| crystal | symmetry | case | theory | remark | result | experiment |
|---|---|---|---|---|---|---|
| ordered K0.5Na0.5Pt2Se1.5S1.5 | Cm | - | PBE | - | ρ_calc 6.722 g/cm³; mean nearest-neighbour distance 2.516 Å; a 12.71 Å; length of lattice vector b 7.322 Å; lattice parameter c 7.605 Å; angle β between the conventional lattice vectors a and c 124.9 ° | - |
| HfSSe | R3m | ultrathin sheet, number of layers: 3 | PBEsol | doubtful | CBM depth below vacuum 6.18 eV | - |
| ScAlN2 | Pna21 | - | r2SCAN | - | a 5.757 Å; length of lattice vector b 6.757 Å; lattice parameter c 4.985 Å; ρ_calc 3.423 g/cm³; mean nearest-neighbour distance 1.933 Å; minimum distance between any two atoms 1.876 Å | - |
| BeAlGaO4 | P21/m | - | MACE-MPA-0 (machine-learned potential) | - | E_f -2.65 eV per atom | - |
| EuO | - | (110) film, about 9 Å thick | PBEsol | - | magnetic moment per atom 3.50 μB per atom | - |
| vacancy-ordered double perovskite cesium chlorostannate | Fm-3m | (110) facet, thickness t = 3.7 Å | PBEsol | - | calculated energy gap 3.14 eV | bulk Cs2SnCl6 (cubic vacancy-ordered perovskite, Fm-3m): optical gap = 4.4 eV (powder, optical absorption) |
| Mn2PAsS6 | Cm | - | PBE+D2 | doubtful: it includes the strain energy of another functional's geometry | E_f -0.35 eV per atom | - |
| Hf4ZrSe10 | C2/m | - | MACE-MPA-0+D3(BJ) (machine-learned potential) | - | Voigt–Reuss–Hill shear modulus 25.22 GPa; isotropic Young's modulus in the Voigt–Reuss–Hill (VRH) scheme 59.33 GPa; Poisson's ratio (Hill) 0.176 | - |
| WGeSi | I4mm | Sb substituting for Ge, 1 in 9 | AM05 | doubtful: it includes the strain energy of another functional's geometry | substitution energy E_sub 1.60 eV | - |
| ordered Ge0.1Si0.9 | I-4 | phosphorus substitutional on silicon (site 1 of 3), 1 in every 27 substituted | r2SCAN | - | substitution energy E_sub 0.31 eV | - |
| PdPb2Sn2 | P2/c | (100) surface, 6.0 Å film | PBE | - | specific surface energy 0.21 J/m² | - |
| Sn3CuAu2 | P-3m1 | (10-10) facet, thickness t = 7.4 Å | PBEsol | - | electronic DOS in a window of about ±0.2 eV centered on the Fermi energy 0.557 states/eV per atom | - |
| TiSi (titanium monosilicide) | Cmmm | - | PBE | doubtful | average Fermi velocity 4.344 10⁵ m/s | - |
| GeSiO4 | C2221 | (110) surface, 5.1 Å film | PET-MAD-S 1.6 (machine-learned potential) | - | specific surface energy 0.70 J/m² | - |
| GeSi5N8 | Pm | neutral Si vacancy (site 2 of 5), 28-atom cell | r²SCAN+D3(BJ) | - | calculated largest gap near EF 3.342 eV; calculated energy gap between occupied and unoccupied states 0.000 eV | - |
| In2Ga2TeS3 | R3m | - | PBE+D3(BJ) | doubtful: the cell is unstable against strain in DFT | single-crystal elastic constant C11 -3.33 GPa; single-crystal elastic constant C12 104.4 GPa; single-crystal elastic constant C13 13.60 GPa; single-crystal elastic constant C33 36.33 GPa; single-crystal elastic constant C44 12.59 GPa | - |
| SnGeSi2O8 | P3 | - | rigid-ion Morse (force field) | doubtful: the cell and its end members may not have kept one structure | energy of mixing ΔE_mix (reference states: GeSiO4 and SnSiO4, both in space group P321) -2.214 meV per atom | - |
| CuCdS2 | P3m1 | (11-20) facet, thickness t = 7.6 Å | PBEsol | - | specific surface energy 0.38 J/m² | - |
| Mo3NaSe3 | P6_3/m | (0001) facet, thickness t = 9.0 Å | PBE | - | mean nearest-neighbour distance 2.655 Å; slab thickness between the outermost nuclei 6.954 Å; minimum distance between any two atoms 2.521 Å | - |
| epsilon-dititanium nitride | - | - | PBE | - | a 4.953 Å; lattice parameter c 3.033 Å | a = 4.94, c = 3.03 Å (ε, tetragonal) |
| ordered In0.4Al0.6Sb | Cm | lead substitutional on aluminum (site 1 of 3), 1 in every 9 substituted | TPSS | - | calculated energy gap between occupied and unoccupied states 0.000 eV | - |
| Sb4S3Se3 | P21/m | Cd substituting for Sb (6-fold site), 6.25% Cd | r²SCAN+D3(BJ) | - | calculated largest gap near EF 1.155 eV; calculated energy gap between occupied and unoccupied states 0.000 eV | Sb4S3Se3 (alloy, Pnma): band gap = 1.33 eV (nanostructure, optical absorption) |
| Sr2PbO4-type dicadmium stannate | - | neutral tin antisite on the cadmium site, periodic cell with 28 atoms | PBE | - | calculated energy gap between occupied and unoccupied states 0.034 eV | - |
| NiCoSi4 | C2/m | (001) facet, thickness t = 6.4 Å | PET-OMat-S (machine-learned potential) | - | specific surface energy 1.60 J/m² | - |